formula	symmetry	system	functional	result	expt.
Si3C	P-1	B substituting for C, 1 in 8	DFT (r2SCAN)	lattice constant a 3.397 Å; lattice constant b 6.104 Å; lattice constant c 6.138 Å; mean distance from the doped site to its nearest neighbour 1.706 Å; change in volume per atom 0.237 %	-
α-OPb	-	at a (001) biaxial strain of -1.5%	rev-vdW-DF2	lattice constant a 3.970 Å; lattice constant c 5.163 Å	unstrained OPb (P4/nmm): a = 3.974, c = 5.022 Å (295 K, diffraction)
monoclinic ordered Hf₀.₂₅Zr₀.₂₅Ti₀.₅O₂	Cm, No. 8	vanadium-for-Ti substitution (site 1 of 2), on 1 of 6 sublattice sites	DFT (r2SCAN)	lattice constant a 10.84 Å; lattice constant b 3.901 Å; lattice constant c 7.739 Å; mean distance from the doped site to its 6 nearest neighbours 1.947 Å; change in volume per atom -0.302 %	-
4H-Cu	-	point defect Zn_Cu (site 1 of 2), 2.78% Zn-doped	DFT (PBE)	lattice constant a 2.567 Å; lattice constant c 8.438 Å; mean distance from the doped site to its 12 nearest neighbours 2.586 Å; change in volume per atom 0.321 %	-